Crystal  Space group  Case  Functional  Result  experiment
MoSe6TiZr  Cm, #8  -  rev-vdW-DF2  formation energy -0.9 eV per atom  -
MnPtNi2  P4/mmm  at 2.5 GPa  r²SCAN  density of states within about 0.2 eV of the Fermi level 0.503 states/eV per atom; mean Fermi velocity 4.902 10⁵ m/s; spin polarisation near the Fermi level -13.01 %; largest spin moment on one atom 3.771 μB  -
Mo3Ta4  C2/m, #12  -0.5% biaxial strain parallel to (001)  r²SCAN  density of states within about 0.2 eV of the Fermi level 0.690 states/eV per atom; energy relative to the unstrained cell 1.080 meV/atom; mean in-plane stress, positive in tension -1.844 GPa  -
C4N5Se3  P-1, #2  under an applied pressure of 4.5 GPa  HSE06+D3(BJ)  volume 12 Å³ per atom  -
MgCdZn4S2Se4  P1  -  MACE-MPA-0 (machine-learned potential)  formation energy -0.8 eV per atom  -
C5H7N11O6  P-1, #2  under an applied pressure of 0.5 GPa  DD-PBE0  calculated band gap 4.3 eV  -
rhombohedral Bi2Te3  R-3m  -  GFN1-xTB (tight binding)  volume 30 Å³ per atom  volume 33.87 Å³/atom (diffraction)
Ag2Ba  Cmmm, #65  -  HSE06  bulk modulus 31 GPa  -
Al4CoIr2Ni  P4mm, #99  -  PBEsol  elastic constant C13 170.9 GPa; elastic constant C33 276.4 GPa; elastic constant C44 136.3 GPa; largest spin moment on one atom 0.473 μB; Poisson's ratio (Hill average) 0.284; longitudinal speed of sound in a polycrystal 5.908 km/s  -
C12H10Cl2HgN2O4  P-1, #2  -3% biaxial strain parallel to (001)  r²SCANh  calculated smallest direct gap 3.485 eV  -
HfU2  P6/mmm, #191  -  r²SCAN  density 17.83 g/cm³; mean distance to the nearest neighbour 2.863 Å; lattice constant a 4.914 Å; lattice constant c 2.915 Å; mean distance from the Hf site to its 14 nearest neighbours 3.150 Å  -
PdSi  C2/m, #12  -  PET-OMAD-S (machine-learned potential)  shear modulus (Hill average) 32.69 GPa; Young's modulus (Hill average) 91.60 GPa; Poisson's ratio (Hill average) 0.401; longitudinal speed of sound in a polycrystal 5.143 km/s; transverse speed of sound in a polycrystal 2.091 km/s; elastic Debye temperature 286.2 K  -